{"compound": "InGa3N4", "space_group": "P-6m2", "method": "r2SCAN", "average electron effective mass [m_e]": 0.12}
{"compound": "Be2TaScSi2", "space_group": "P-3m1", "system": "at 4 GPa", "method": "PBEsol", "unit cell dimension a [Å]": 3.646, "c lattice constant [Å]": 6.838, "mass density [g/cc]": 6.329, "⟨d_NN⟩ [Å]": 2.297}
{"compound": "ZrNbSn2S4Se4", "space_group": "P3m1", "method": "PET-OMat-S (machine-learned potential)", "remark": "doubtful: it includes the strain energy of another functional's geometry", "formation energy from the elements [eV atom⁻¹]": -0.7}
{"compound": "Pb2HfTiO6", "space_group": "P4mm", "method": "rev-vdW-DF2", "harmonic mean of the directional hole effective masses [m_e]": 0.535}
{"compound": "SnSi5C6", "space_group": "P3m1", "system": "at 10 GPa", "method": "PBEsol", "average volume per atom [Å3/atom]": 11}
{"compound": "AgFePO4", "space_group": "P21/c", "method": "r2SCAN", "total magnetic moment per atom [Bohr magnetons per atom]": 0.0}
{"compound": "YScNb2O8", "space_group": "P2", "system": "under biaxial strain of -1.5% in the (001) plane", "method": "PBEsol", "calculated energy gap [eV]": 3.3}
{"compound": "Pb2CuS3", "space_group": "P-6", "method": "PBE", "calculated energy gap [eV]": 0.0}
{"compound": "CaIrO3-type Ga2O3", "measured": "Ga2O3 (C2/m): volume 10.44 Å³/atom (273 K, diffraction)", "method": "PBEsol+D3(BJ)", "average volume per atom [Å3/atom]": 9}
{"compound": "full-Heusler VCo2Si", "method": "WC", "remark": "doubtful: it includes the strain energy of another functional's geometry", "formation energy from the elements [eV atom⁻¹]": -0.5}
{"compound": "Sc4AlN5", "space_group": "R-3m", "method": "PET-MAD-S 1.6 (machine-learned potential)", "remark": "without LO-TO splitting", "maximum zone-center phonon frequency (no LO-TO splitting) [cm-1]": 720}
{"compound": "SiGe", "space_group": "P3m1", "system": "+1% uniaxial strain along [1-100], other dimensions held", "measured": "Si0.5Ge0.5 (alloy, amorphous): optical gap 1.45 eV (film, hydrogenated a-Si,Ge:H, about 50 at.% Ge, glow discharge, Tauc plot)", "method": "HSE06@PBE", "calculated energy gap [eV]": 0.8}
{"compound": "Ru2CoPtAl4", "space_group": "Cmmm", "method": "PBEsol", "total magnetic moment per atom [Bohr magnetons per atom]": 0.0}
{"compound": "GaSbAs2", "space_group": "R3m", "system": "cell parameters taken from GaAlAs2", "method": "MACE-MPA-0 (machine-learned potential)", "frequency of the lowest Γ-point optical mode (negative values denote imaginary frequencies) [cm-1]": -33.77}
{"compound": "YScAl2N4", "space_group": "C2", "method": "PW91", "calculated energy gap [eV]": 1.1}
{"compound": "NbMo5N6", "space_group": "C2/m", "system": "uniaxial ε_[001] = +3%, ε_⊥ = 0", "method": "PBEsol", "DOS near E_F (about ±0.4 eV) [states/eV per atom]": 0.458, "strain-induced change in total energy [meV per atom]": 19.36, "applied uniaxial stress (σ > 0 for tension) [GPa]": 20.19}